Simulation summary

Task: estimate the DFT (r2SCAN) result for KAl(SO4)2 in P-3.
Answer: average volume per atom 12.8 Å^3/atom
Experimentally, KAl(SO4)2 (P321) has a volume of 12.72 Å³/atom (diffraction).

Q: What does DFT (r2SCAN) give for Ta3NiN in Cmcm?
A: The average volume per atom is 13.7 Å^3/atom.

Task: estimate the r2SCAN+U result for CuMn(CO3)2 in P21/c.
Answer: average volume per atom 9.9 Å^3/atom

Q: What does DFT (r2SCAN) give for LaB2N3 in P63/mcm?
A: The average volume per atom is 11.6 Å^3/atom.